Simulation summary

NaReN₂ in R3m, temperature: 300; Boltzmann equation in r²SCAN; directionally averaged lattice thermal conductivity κL at 300 K from the r2SCAN phonon BTE 67.36 W/(m·K); relative coherence contribution to the lattice thermal conductivity at 300 K (BTE, r2SCAN) 0.0 %
KNa₂PO₄ in P2₁/m; r²SCAN+rVV10; ΔHf -2.4 eV/atom
NaZnPS₄ in I4̄; HSE06; calculated minimum direct energy gap 3.47 eV
TcRhGa2 in Fm-3m; r2SCAN; ΔHf -0.4 eV/atom
ThBeSi in P6̄m2; r²SCAN+rVV10; atomic volume 19 Å^3/atom
Li₃NiNCl in Imm2; r2SCAN; atomic volume 16 Å^3/atom
CaMgAu in Pnma; r2SCAN; plasma energy (minimum over polarisation directions) 4.17 eV; solar-weighted absorptance of a planar surface 29 %; −ε′/ε″ (633 nm) 0.63; reflectivity at 633 nm 69 %; daylight transmittance at a film thickness of 10 nm 29 %; difference in reflectivity between polarization directions at a wavelength of 633 nm 5 points
LiCdScF₆ in P3̄1c, temperature: 300; r2SCAN; κL along the highest-κ direction at 300 K (r2SCAN, BTE) 3.04 W/(m·K); smallest principal value of the lattice thermal conductivity tensor at 300 K from the Boltzmann transport equation with r²SCAN 2.07 W/(m·K); max/min LTC anisotropy at 300 K (DFT-r2SCAN + BTE) 1.47; average LTC at 300 K excluding isotope scattering, from r2SCAN Boltzmann transport calculations 2.40 W/(m·K); r2SCAN average phonon linewidth-to-frequency ratio at 300 K 5.6 %; relative coherence contribution to the lattice thermal conductivity at 300 K (r2SCAN) 24 %
Zr₂Br₃Cl₃ in P6̄2m; derived from perturbation theory for the dielectric response (r²SCAN); refractive index for light polarised along the slowest principal axis 4.34; largest principal value of Z*(Zr) 4.16 e
InTa₂S₄ in Pmm2; r²SCAN with spin-orbit coupling; average spin splitting at the Fermi level (r2SCAN) 140 meV
BaTiS3 in Cmc21; r2SCAN; total magnetic moment per atom 0.0 μ_B/atom
NaAuTe in Cmcm; HSE06; atomic volume 31 Å^3/atom [experiment: NaAuTe (P63/mmc): volume = 25.54 Å³/atom (diffraction)]